Na2LiAlCl6 (P2_1/c) by r2SCAN -> calculated band gap Eg 5.80 eV
CsPdBr3 (C2/m) by r²SCAN+rVV10 -> calculated band gap Eg 1.43 eV
Ba2ZnTeO6 (Fm-3m) by an optimally tuned hybrid with spin-orbit coupling -> calculated band gap Eg 3.32 eV; vs experiment: Ba2ZnTeO6 (12-layer polytype, R-3m): band gap 3.52 eV (powder, UV-visible absorption)
Sr4BN3F2 (R-3m) by HSE06 -> calculated band gap Eg 2.70 eV
Cs4Cu2PdS6 (C2/m) by r²SCANh -> calculated band gap Eg 1.36 eV
K2MgH4 (I4/mmm) by HSE06 -> calculated band gap Eg 4.54 eV
Al(SCN)S (P-1) by r²SCAN+rVV10 -> calculated band gap Eg 3.06 eV
nitryl hexafluorobromate (P1) by HSE06 -> calculated band gap Eg 5.67 eV
BaPbI (P4/nmm) by r²SCAN+rVV10 -> calculated band gap Eg 0.00 eV
ZrHg3 (Pm-3m) by r²SCAN+rVV10 -> calculated band gap Eg 0.00 eV; vs experiment: band gap 0 eV (a metal, no gap)
Yb2CdPb (P4/mmm) by BEEF-vdW -> calculated band gap Eg 0.00 eV
RbB2F7 (C2/c) by HSE06 -> calculated band gap Eg 10.50 eV
K2PdO2 (Immm) by r²SCAN+rVV10 -> calculated band gap Eg 1.83 eV
Fr2NaAlI6 (Fm-3m) by DD-RSH-CAM with spin-orbit coupling -> calculated band gap Eg 2.84 eV
GeBr4 (I-43m) by r²SCAN+rVV10 -> calculated band gap Eg 3.21 eV
mercury(I) perrhenate (P-1) by r2SCAN -> calculated band gap Eg 2.88 eV
KNaAu2H6 (Cmme) by HSE06 -> calculated band gap Eg 1.74 eV
CaNi4B4 (P4_2/nmc) by r2SCAN -> calculated band gap Eg 0.00 eV
CdSn9Sb2O24 (P2) by DD-r²SCANH with spin-orbit coupling -> calculated band gap Eg 3.57 eV
In2SeS (Pmma) by HSE06 -> calculated band gap Eg 0.46 eV
ordered Ga0.5Al0.5WO4 (Cm) by r2SCAN -> calculated band gap Eg 1.34 eV
TaSeS (R3m) by LDA -> calculated band gap Eg 0.00 eV; vs experiment: TaSeS (1T, P-3m1): band gap 0 eV (a metal, no gap)
berlinite-type gallium phosphate by r2SCAN -> calculated band gap Eg 5.41 eV; vs experiment: band gap 7.1 eV
CaGa2N2 (P6_3/mmc) by HSE06 -> calculated band gap Eg 2.41 eV
GaSCl (Pnnm) by HSE06 -> calculated band gap Eg 4.13 eV
CsAu3S2 (P-3m1) by HSE06 -> calculated band gap Eg 2.86 eV
thallium oxychloride (Pmmn), start: r²SCAN by GW (G₀W₀@r²SCAN) -> calculated band gap Eg 1.61 eV
Fe2P-type Mn2P (P-62m) by r2SCAN -> calculated band gap Eg 0.00 eV; vs experiment: band gap 0 eV (a metal, no gap)
Li5AgAs2 (Pm) by HSE06 -> calculated band gap Eg 1.16 eV
NbWO5(OH) (P1) by HSE06 -> calculated band gap Eg 3.40 eV
Li3IBr2 (Cmc2_1) by HSE06 -> calculated band gap Eg 5.60 eV
Rb2(N3)Br (I4/mmm) by r2SCAN -> calculated band gap Eg 4.92 eV